Simulation summary

Crystal & Space group & System & measured & Functional & Calculated bandgap [eV] \\
\hline
Sr$_2$Mn$_3$As$_2$O$_2$ & I-4m2, #119 & keeping the Ba$_2$Mn$_3$As$_2$O$_2$ lattice & - & PBEsol & 0.0 \\
PtN2 & Pa-3 & +2.4% biaxial strain in the (001) plane & - & QSGW & 1.7 \\
inverse perovskite Sc$_3$AlN & - & - & - & rSCAN & 0.0 \\
CaIrO3-type MgGeO$_3$ & - & - & MgGeO3 (Pbca): optical gap = 5.68 eV (polycrystal, 295 K, diffuse reflectance) & r2SCAN50 & 8.4 \\
ScZr$_2$AgCu$_2$Al$_3$ & Amm2, #38 & - & - & r2SCAN+D3(BJ) & 0.0 \\
Pt$_6$InGe & I-42m, #121 & - & - & HSE06 & 0.0 \\
InAl$_2$NP$_2$ & Imm2, #44 & (001) in-plane biaxial strain of +3%, no out-of-plane cell relaxation & - & r2SCAN & 1.1 \\
Cu$_4$AlGaS$_6$ & Cm, #8 & +1.2% equibiaxial strain in (001) & - & HISS & 0.0 \\